Computed values

BiSF (P63mc), (11-20) surface, 6.0 Å film; N12; computed lowest direct bandgap 2.354 eV
GaSe (No. 12), 2D sheet, 1-layer slab; LDA; computed lowest direct bandgap 1.947 eV; vs lab value: bulk GaSe (hexagonal layered): smallest direct gap = 2.2 eV
ordered Si0.5Sn0.5 (No. 199), (001) facet, d_slab = 7.1 Å, hydrogen termination; HSE06; computed lowest direct bandgap 0.898 eV
Sc2S3 (Fddd), (010) surface, 7.7 Å film; HISS; computed lowest direct bandgap 2.630 eV; vs lab value: bulk Sc2S3 (Fddd): band gap = 2.53 eV (powder, diffuse reflection spectroscopy)